Simulation summary

r²SCAN+rVV10 run on Sn3SbTe4 (space group I4/mmm, No. 139) finished: average volume per atom = 31.4 A^3/atom
r²SCAN run on Sr4In3Al (space group Pmm2, No. 25) finished: average volume per atom = 34.8 A^3/atom
r²SCAN run on Sc2TiIr3 (space group P4/mmm, No. 123) finished: average volume per atom = 16.1 A^3/atom
r²SCAN run on Hf4InGeC2 (space group P-6m2, No. 187) finished: average volume per atom = 16.7 A^3/atom
r²SCAN+rVV10 run on KTlSr2Br6 (space group R3) finished: average volume per atom = 37.9 A^3/atom
r²SCAN run on CoIr (space group P2/m, No. 10) finished: average volume per atom = 12.6 A^3/atom
r²SCAN+rVV10 run on AlSBr (space group C2/m) finished: average volume per atom = 25.9 A^3/atom
r²SCAN run on Sc11Mg9Zn4 (space group Cmmm) finished: average volume per atom = 21.8 A^3/atom
r²SCAN run on V2Pd8Ag (space group C2/m, No. 12) finished: average volume per atom = 14.9 A^3/atom
r²SCAN run on YTaON2 (space group Pnma, No. 62) finished: average volume per atom = 12.2 A^3/atom
r²SCAN run on Ir4Pt (space group Immm, No. 71) finished: average volume per atom = 14.4 A^3/atom
r²SCAN run on PtRhF6 (space group C2, No. 5) finished: average volume per atom = 12.2 A^3/atom
r²SCAN run on La3Mg2In (space group Cmmm, No. 65) finished: average volume per atom = 31.4 A^3/atom
r²SCAN+rVV10 run on RbLiPuCl6 (space group P-31c, No. 163) finished: average volume per atom = 30.7 A^3/atom
r²SCAN+rVV10 run on Tl3Nd2AcTe6 (space group C2/m, No. 12) finished: average volume per atom = 37.1 A^3/atom
r²SCAN+U run on Rb2LiCoO4 (space group Fddd, No. 70) finished: average volume per atom = 17.5 A^3/atom
r²SCAN+rVV10 run on Zn2BrCl3 (space group Pmm2, No. 25) finished: average volume per atom = 24.7 A^3/atom
r²SCAN run on Co2Ga (space group I4/mmm) finished: average volume per atom = 11.7 A^3/atom
r²SCAN+U run on CeCoO3 (space group Cmcm, No. 63) finished: average volume per atom = 11.6 A^3/atom
r²SCAN+U run on SrMnP2O7 (space group P2_1/c, No. 14) finished: average volume per atom = 13.2 A^3/atom
r²SCAN+rVV10 run on Tc2O3Br4 (space group C2/m, No. 12) finished: average volume per atom = 22.2 A^3/atom
r²SCAN+rVV10 run on Cs3AsTe3 (space group C2/m) finished: average volume per atom = 49.7 A^3/atom
r²SCAN+U run on Bi2CuTiO6 (space group P21/c) finished: average volume per atom = 12.3 A^3/atom
r²SCAN+rVV10 run on KAgMgCl6 (space group C2, No. 5) finished: average volume per atom = 27.1 A^3/atom
r²SCAN+rVV10 run on Ba8SrSb6 (space group R-3, No. 148) finished: average volume per atom = 43.4 A^3/atom
r²SCAN run on NpCm2O6 (space group P-3m1) finished: average volume per atom = 13.6 A^3/atom
r²SCAN+rVV10 run on ThBi2 (space group P4/nmm, No. 129) finished: average volume per atom = 31.7 A^3/atom; vs measured: volume = 31.27 Å³/atom (diffraction)
r²SCAN run on MgV2Rh3 (space group P4/mmm, No. 123) finished: average volume per atom = 14.1 A^3/atom
r²SCAN run on VMnRuIr (space group F-43m) finished: average volume per atom = 13.7 A^3/atom
r²SCAN run on Ba2EuB6O12 (space group R-3, No. 148) finished: average volume per atom = 13.2 A^3/atom
r²SCAN run on Ag3AlF8 (space group P1, No. 1) finished: average volume per atom = 15.8 A^3/atom
r²SCAN run on Ti2NiRuSb2 (space group I-42d, No. 122) finished: average volume per atom = 18.1 A^3/atom